Computed values

At the HSE06 level, LiBaAlAs2 in Fddd shows a calculated least direct gap of 1.29 eV and a calculated band gap with spin-orbit coupling of 1.17 eV.
According to HSE06, SrNb2O4 in Pmmn has a calculated least direct gap of 2.22 eV and a calculated band gap with spin-orbit coupling of 1.86 eV.
According to HSEsol, Sr2CaAlO4F in P4/mbm has a calculated least direct gap of 6.40 eV, a density of 4.62 g/cm³ and an energy above competing phases of 11 meV/atom.
At the HSE06 level, PbMgCl6 in P-31c shows a calculated least direct gap of 2.92 eV and a calculated band gap with spin-orbit coupling of 2.92 eV.
At the PBE0 level, Ni6V2O9 in P-31m shows a calculated least direct gap of 3.68 eV, a density of 6.09 g/cm³ and an energy above competing phases of 47 meV/atom.
According to HSE06, tribarium tungstate (Ba3WO6) in Cc has a calculated least direct gap of 4.21 eV.
According to HSE06+D3, germanium monoselenide (GeSe) in R3m has a calculated least direct gap of 0.87 eV, a calculated band gap with spin-orbit coupling of 0.50 eV, a density of 5.27 g/cm³ and an energy above competing phases of 40 meV/atom. Experimentally, GeSe (orthorhombic layered, Pnma) has a smallest direct gap of 1.21 eV (300 K, photoreflectance). Experimentally, GeSe (orthorhombic, Pnma) has a band gap of 1.16 eV and a density of 5.52 g/cm³.
At the HSE06 level, Ba2InAlO5 in Imma shows a calculated least direct gap of 3.28 eV, a density of 6.01 g/cm³ and an energy above competing phases of -19 meV/atom.
At the HSE06 level, Si2OSe3 in P-4n2 shows a calculated least direct gap of 3.14 eV and a calculated band gap with spin-orbit coupling of 3.09 eV.
At the r²SCANh level, ordered In0.5Al1.5O3 in R3 shows a calculated least direct gap of 5.56 eV, a density of 5.19 g/cm³ and an energy above competing phases of 63 meV/atom.
At the HSE06 level, Tl2BaLa2O7 in P42/mnm shows a calculated least direct gap of 1.48 eV and a calculated band gap with spin-orbit coupling of 1.45 eV.
At the HSE06 level, Ba2AlTaO6 in R-3m shows a calculated least direct gap of 5.09 eV, a calculated band gap with spin-orbit coupling of 5.06 eV, a density of 7.19 g/cm³ and an energy above competing phases of 50 meV/atom.
At the r2SCAN level, sodium peroxide (Na2O2) in P-62m shows a calculated least direct gap of 2.94 eV.
At the HSE06 level, nickel(II) tungstate (NiWO4) in P2/c shows a calculated least direct gap of 4.20 eV, a density of 7.94 g/cm³ and an energy above competing phases of -46 meV/atom. Experiment gives NiWO4 (P2/c) a smallest direct gap of 3.0 eV (nanostructure, UV-Vis-NIR absorbance).
According to r²SCAN+U, NiAl2GeO6 in P-3m1 has a calculated least direct gap of 2.07 eV and a calculated band gap with spin-orbit coupling of 2.07 eV.
At the HSE06 level, IrTaF9 in P-1 shows a calculated least direct gap of 1.86 eV.